First-principles data

GFN1-xTB (tight binding) gives GeC in R-3m (at 3 GPa) (remark: doubtful: it relaxed to a cell whose proportions differ from the given one's by over 8%) a V/N of 16.8 Å^3/atom.
PET-MAD-S 1.6 (machine-learned potential) predicts that BiSbTe₄ in P6̄m2 has a formation energy per atom of 0.05 eV/atom.
PBEsol predicts that Nb₂TiRe in P2/m (ε_biax = -1.2% in the (001) plane) has a minimum optical phonon frequency ω_min at the Γ point (imaginary modes negative) of 150.7 cm^-1.
PBE gives FeCo₉ in Amm2 a lattice constant a of 4.061 Å, a lattice constant b of 2.497 Å, a unit-cell edge length c of 21.60 Å, a ρ_calc of 8.887 g/cc, an average distance from each atom to its closest neighbor of 2.482 Å and a distance from iron to the closest atom in its first coordination shell of 2.495 Å.
WC gives Al4P3As in Pm a mh* (harmonic average over directions) of 0.391 mₑ.
PBE predicts that CoNiAl in Cm has a lattice constant a of 12.36 Å, a lattice constant b of 2.784 Å, a unit-cell edge length c of 4.071 Å, a ρ_calc of 6.874 g/cc, an average distance from each atom to its closest neighbor of 2.426 Å and a lattice parameter β (conventional cell) of 93.69 °.
PBEsol gives Sr₂CeSnO₆ in P4/mmm (P = 3 GPa) a computed direct gap Eg,dir of 2.477 eV.
r2SCAN gives CsRbZrF₆ in P3̄m1 (uniaxially strained by -1.5% along [11̄00]) a ΔE vs. the undeformed cell of 0.558 meV/atom and a uniaxial stress (tension positive) of -0.497 GPa.
PET-OMAD-S (machine-learned potential) gives rock-salt SnSb in Fm-3m a V/N of 28.1 Å^3/atom. In experiments on it, the volume is 28.79 Å³/atom (diffraction).
PBE gives AlSb in F-43m (+2% biaxial strain in the (111) plane) an electron effective mass of 0.16 mₑ. Experimentally, unstrained AlSb (F-43m) has an electron mass of 0.39 m_e (300 K).
PBEsol predicts that Li2H6SeSO10 in P1 has an electron effective mass of 0.89 mₑ.
r2SCAN predicts that K3MnF6 in P-1 has a magnetization M of 0.40 μ_B/atom.
PBEsol predicts that ordered Zr₀.₅Ti₀.₅O₂ in P2₁/m has an electron effective mass of 1.25 mₑ.
PBE+D3(BJ) gives ordered W₀.₅Mo₀.₅S₂ in P6̄m2 (+1.5% biaxial (0001) strain at constant perpendicular cell length) a mh* (harmonic average over directions) of 0.634 mₑ, a ΔE vs. the undeformed cell of 7.005 meV/atom and an average in-plane stress (tensile positive) of 4.178 GPa.
r2SCAN gives MnPtTe2 in Pmma (+1% uniaxial strain along [100]) (remark: doubtful: it relaxed to a cell whose proportions differ from the given one's by over 8%) an electronic density of states near the Fermi level (within about 0.2 eV) of 0.544 states/eV per atom, a spin polarization around the Fermi energy of -6.40 %, a highest spin moment of any atom of 4.248 μB, a ΔE vs. the undeformed cell of 0.085 meV/atom and a uniaxial stress (tension positive) of 0.188 GPa.
PBEsol predicts that ordered In₀.₅Al₀.₅ in R3̄m (P = 8 GPa) has an electronic density of states near the Fermi level (within about 0.2 eV) of 0.399 states/eV per atom and an average vF of 14.28 10⁵ m/s.
SevenNet-l3i5 (machine-learned potential) predicts that KLiNb2O6 in R32 (remark: without LO-TO splitting) has a highest Γ-point phonon frequency of 852 cm^-1.
PBEsol predicts that CoF2 in P42/mnm (+6.75% shear strain between [100] and [001]) has a magnetization M of 1.00 μ_B/atom.
MACE-MPA-0+D3(BJ) (machine-learned potential) predicts that Ce₃TiO₈ in C2/m has a bulk elastic modulus of 204 GPa.
PET-OMat-S (machine-learned potential) predicts that cubic Laves phase SrPd₂ has a longitudinal wave velocity of the polycrystalline aggregate of 3.855 km s⁻¹, a polycrystalline shear wave velocity of 1.954 km s⁻¹ and a Debye temperature from elastic constants of 237.1 K.
HSEsol gives MgSnS2 in P4/nmm (at 2 GPa) a computed energy band gap of 0.95 eV.
PET-OMat-S (machine-learned potential) gives Hf2TiC3 in P2/m (-1.2% biaxial strain in the (001) plane) a V/N of 11.6 Å^3/atom.
AM05 predicts that rutile VO₂ (P = 6 GPa) has an electronic density of states near the Fermi level (within about 0.2 eV) of 0.525 states/eV per atom, a spin polarization around the Fermi energy of 69.24 % and a highest spin moment of any atom of 0.984 μB.
TPSS predicts that HfTeF₂ in P4/mmm (ε_biax = +2% in the (001) plane) has a computed direct gap Eg,dir of 0.393 eV.